ScGa2AlSe6 (space group R3) by DFT-LDA => volume 21 Å³/atom
Cs2Co3HfF12 (space group R-3m) by DFT (r2SCAN) => largest spin moment on one atom 2.760 μB
Mo₂S₃Se, two-dimensional (2D) nanosheet by DFT (PBEsol) => formation energy -0.9 eV/atom
monoclinic GaCr₂AuO₄ (space group C2/m, No. 12), ε_biax = -1% in the (001) plane by DFT (PBEsol) (remark: not the ground state) => longest distance from O to its first shell of neighbours 2.103 Å, strain normal to the (001) plane 0.937 %
tetragonal SnCd₃S₂Te₂ (space group P4/mmm, No. 123), at a pressure of 2 GPa by DFT-LDA => density of states within about 0.2 eV of the Fermi level 0.209 states/eV per atom
rhombohedral Bi₂O₃ (space group R3̄c, No. 167) by DFT-LDA => volume 16 Å³/atom; vs experiment: Bi2O3 (P-421c): volume 16.91 Å³/atom (diffraction)
W2Ti2Si3Ge (space group Pmm2), -2% biaxial strain in the (010) plane by SCAN => calculated band gap 0.0 eV
tetragonal Zn₂STe (space group P4̄m2, No. 115) by hybrid DFT (HSE06) => calculated band gap 2.0 eV; vs experiment: ZnS0.5Te0.5 (alloy): band gap 2.36 eV
Ti3Co3PbSi2 (space group P-62m) by MACE-MPA-0 (machine-learned potential) => shear modulus (Hill average) 44.29 GPa, Young's modulus (Hill average) 119.6 GPa, elastic constant C11 162.8 GPa, elastic constant C12 92.90 GPa, elastic constant C13 135.2 GPa, elastic constant C33 198.2 GPa
AuBSi (space group P63/mmc) by DFT (PBEsol) => formation energy 0.5 eV/atom
tetragonal Sr₂H₂ClBr (space group P4mm, No. 99) by DFT (PBEsol) => mean electron effective mass 0.52 m_e
CrOCl, sheet by hybrid DFT (HSE06) => electron affinity 4.0 eV